Task: estimate the r2SCANh result for BaZnOSe (Cmcm).
Answer: calculated band gap 3.06 eV

Task: estimate the r2SCAN+rVV10 result for CdAlBiTe (R3m) (remark: without spin-orbit coupling).
Answer: calculated band gap 0.44 eV

Task: estimate the hybrid DFT (HSE06) result for MgCr₂S₄ (Fd-3m).
Answer: calculated band gap 2.41 eV

Task: estimate the hybrid DFT (HSE06) result for InV2O6 (Cm).
Answer: calculated band gap 2.04 eV

Task: estimate the DFT (r2SCAN) result for NiOsO₄ (Cmmm).
Answer: calculated band gap 0.00 eV

Q: What does hybrid DFT (HSE06) give for Ca₃MgO₄ (R-3m)?
A: The calculated band gap is 5.56 eV.

Task: estimate the DFT (r2SCAN) result for CaLaNiFeO₆ (Pc).
Answer: calculated band gap 0.22 eV

Task: estimate the hybrid DFT (HSE06) result for Cs₃HSe₂O₈ phase III.
Answer: calculated band gap 6.07 eV

Q: What does r2SCANh give for NaAlTiO₄ (Pmc2₁)?
A: The calculated band gap is 3.64 eV.

Q: What does hybrid DFT (HSE06) give for HgBeTe2 (I-42d)?
A: The calculated band gap is 1.83 eV.

Task: estimate the r2SCAN+rVV10 result for Si₂Se (Imma).
Answer: calculated band gap 0.00 eV

Task: estimate the hybrid DFT (HSE06) result for Li₅Fe₅Cr₂O₁₂ (C2).
Answer: calculated band gap 0.82 eV

Q: What does r2SCAN+rVV10 give for LiAsSe₂ (Cc)?
A: The calculated band gap is 0.78 eV.
When it is measured, the band gap is 1.06 eV (powder).

Q: What does GW (G0W0 from r2SCAN) give for P₂S₃ (C2/m)?
A: The calculated band gap is 0.70 eV.

Task: estimate the hybrid DFT (HSE06) result for LiBeAsO4 (I-4).
Answer: calculated band gap 6.62 eV

Q: What does hybrid DFT (HSE06) give for BiInS₂ (R-3m)?
A: The calculated band gap is 0.24 eV.